Simulation summary

| formula | space group | system | functional | remark | result | observed |
|---|---|---|---|---|---|---|
| AuC6F5 | Cmcm | - | optPBE-vdW | doubtful | orientationally averaged effective hole mass (harmonic average) 0.771 m_0 | - |
| KAg2PCl6 | R3 | +2% biaxial strain in the (0001) plane | vdW-DF2 | doubtful | orientationally averaged effective hole mass (harmonic average) 2.011 m_0 | - |
| C6Br3F3 | C2/c | - | r2SCAN+D3(BJ) | doubtful | orientationally averaged effective hole mass (harmonic average) 3.342 m_0 | - |
| CH3Cl | Cmc21 | - | r2SCAN+D3(BJ) | doubtful | orientationally averaged effective hole mass (harmonic average) 1.974 m_0 | - |
| ordered NaGaSe0.5Te1.5 | Fmm2 | -2.4% biaxial strain parallel to (010) | LDA | doubtful: the gap is so narrow that the bands may be inverted | orientationally averaged effective hole mass (harmonic average) 0.454 m_0 | - |
| C16H12N8Se2 | P-1 | pressurized to 1.5 GPa | r2SCAN+D3(BJ) | doubtful | orientationally averaged effective hole mass (harmonic average) 3.169 m_0 | - |
| K3SeF | Pm-3m | constrained to the K3TeF lattice | PBEsol+D3(BJ) | - | orientationally averaged effective hole mass (harmonic average) 0.814 m_0; GH 14.82 GPa; modulus of elasticity (Hill average) 35.47 GPa; C11 47.79 GPa; C12 5.31 GPa | - |
| La2CCl2 | P-3m1 | - | r2SCAN+SOC | - | orientationally averaged effective hole mass (harmonic average) 2.116 m_0 | - |
| ordered NbCoSi0.5Ge0.5 | P-4m2 | ε_[001] = +2.4%, uniaxial | PBEsol | - | orientationally averaged effective hole mass (harmonic average) 0.562 m_0; energy difference ΔE with respect to the unstrained lattice 7.042 meV per atom; σ_uniaxial (tensile > 0) 6.331 GPa | - |
| Cs3NbO4 | Imm2 | -1.5% biaxial strain parallel to (001) | HSE06 | doubtful | orientationally averaged effective hole mass (harmonic average) 4.576 m_0 | - |
| C8H7BrO2 | P-1 | pressurized to 8 GPa | r2SCAN+D4 | doubtful | orientationally averaged effective hole mass (harmonic average) 1.821 m_0 | - |
| C16H10ZnN4O2 | P-1 | ε_[100] = -2.4%, uniaxial | rVV10 | - | orientationally averaged effective hole mass (harmonic average) 2.402 m_0; energy difference ΔE with respect to the unstrained lattice 0.098 meV per atom; σ_uniaxial (tensile > 0) -0.119 GPa | - |
| Mg2Al2MnS6 | C2/m | - | PBEsol | doubtful | orientationally averaged effective hole mass (harmonic average) 1.328 m_0 | - |
| Rb3NbO8 | I-42m | - | PBEsol | doubtful | orientationally averaged effective hole mass (harmonic average) 4.023 m_0 | - |
| ZrS3 | Cmcm | - | r2SCAN+D3(BJ) | doubtful | orientationally averaged effective hole mass (harmonic average) 1.247 m_0 | ZrS3 (P21/m): hole mass = 0.49 m_e (along a, nano-ARPES) |
| BeZn4Se3Te2 | Imm2 | - | r²SCAN | - | orientationally averaged effective hole mass (harmonic average) 0.306 m_0 | - |
| hafnon (HfSiO4) | - | - | r²SCAN | - | orientationally averaged effective hole mass (harmonic average) 2.287 m_0 | - |
| ordered Rb0.8K0.2I | Immm | - | PBEsol | - | orientationally averaged effective hole mass (harmonic average) 1.049 m_0; GH 5.40 GPa; modulus of elasticity (Hill average) 13.95 GPa; Poisson's ratio νH in the Hill approximation 0.292; polycrystalline longitudinal sound velocity 2.278 km/s | - |
| Pb3Cd3SSe5 | P3m1 | - | r²SCAN | - | orientationally averaged effective hole mass (harmonic average) 0.482 m_0 | - |
| C6H4F8N2O6 | P-1 | - | rVV10 | doubtful | orientationally averaged effective hole mass (harmonic average) 9.083 m_0 | - |
| CdMnSSe | Pmm2 | - | r²SCAN | - | orientationally averaged effective hole mass (harmonic average) 0.559 m_0; largest atomic spin magnetic moment 4.327 μB | - |
| ordered Mg0.5Hg0.5Te | Pmn21 | uniaxial ε_[010] = +1.5%, ε⊥ = 0 | vdW-DF2 | - | orientationally averaged effective hole mass (harmonic average) 0.422 m_0 | - |
| C8H5ClN4 | P-1 | +1% biaxial strain parallel to (001) | r2SCAN+D3(BJ) | - | orientationally averaged effective hole mass (harmonic average) 2.208 m_0; energy difference ΔE with respect to the unstrained lattice 0.123 meV per atom; avg. in-plane stress (+ = tension) 0.233 GPa | - |
| AuIF6 | R-3 | - | PBEsol | - | orientationally averaged effective hole mass (harmonic average) 0.486 m_0; energy difference ΔE with respect to the Immm phase 0.00 meV per atom | - |
| NaLiMgZrSe4 | P2/m | - | AK13 | - | orientationally averaged effective hole mass (harmonic average) 0.662 m_0 | - |
| SeS | P1 | pressurized to 1.5 GPa | r2SCAN+D4 | doubtful | orientationally averaged effective hole mass (harmonic average) 0.542 m_0 | - |
| CsCrSe2 | R-3m | - | OFR2 | - | orientationally averaged effective hole mass (harmonic average) 1.419 m_0; largest atomic spin magnetic moment 3.080 μB | - |
| GaBiTa2O8 | Cm | - | PBEsol | - | orientationally averaged effective hole mass (harmonic average) 1.360 m_0 | - |
| Gd2S3-type Y2O3 | Pnma | -0.8% biaxial strain parallel to (001) | r²SCAN | doubtful | orientationally averaged effective hole mass (harmonic average) 1.398 m_0 | - |
| Bi2GeN2O2 | P-3m1 | - | r²SCAN | - | orientationally averaged effective hole mass (harmonic average) 1.033 m_0; median of the optical transition energies 4.692 eV | - |
| 36H-SiC | - | under +4.5% shear between [0001] and [11-20] | HSE06 | doubtful: the result may have an error that comes from the set-up or the analysis | orientationally averaged effective hole mass (harmonic average) 1.029 m_0 | unstrained SiC (4H, P63mc): hole mass = 1 m_e (300 K) |
| Kr | Im-3m | - | TASK | doubtful | orientationally averaged effective hole mass (harmonic average) 3.883 m_0 | - |